Computed values

| Formula | Space group | System | observed | Method | Remark | Result |
|---|---|---|---|---|---|---|
| PtAg3 | Pm-3m, No. 221 | at 8 GPa | - | M11-L | doubtful: the k-mesh, or the interpolation on it, may be too coarse | density of states within about 0.2 eV of the Fermi energy 0.226 states/eV per atom; average electron speed at the Fermi level 10.50 10⁵ m/s |
| MnFe2Co4Ni2 | P3m1, No. 156 | - | - | PBEsol | doubtful | mean atomic volume 10.4 Å^3/atom |
| MoPd6Au2 | C2/m, No. 12 | - | - | MACE-MPA-0 (machine-learned potential) | - | mean atomic volume 15.9 Å^3/atom |
| dry ice (CO2) | - | at 2 GPa | - | HSEsol | doubtful | reciprocal of the direction-averaged inverse hole effective mass 3.820 m_e |
| ordered Zn0.375Hg0.625S | Pm, No. 6 | - | - | TM | - | theoretical E_g^dir 0.326 eV |
| Y3Ni2MnAl3 | P-62m, No. 189 | uud spin arrangement | - | PBEsol | - | max. atomic spin moment m_s 2.564 μB; density of states within about 0.4 eV of the Fermi energy 0.784 states/eV per atom; spin polarization near the Fermi level -1.77 % |
| D019 Fe3Ga | - | moments aligned in the same direction | Fe3Ga (Fm-3m): ordered moment 2.5 μB (for Fe) | WC | - | density of states within about 0.2 eV of the Fermi energy 0.827 states/eV per atom; spin polarization near the Fermi level 18.09 %; max. atomic spin moment m_s 2.107 μB |
| Zn4N | Pm-3m, No. 221 | - | - | MS-PBEl | - | density of states within about 0.2 eV of the Fermi energy 0.323 states/eV per atom |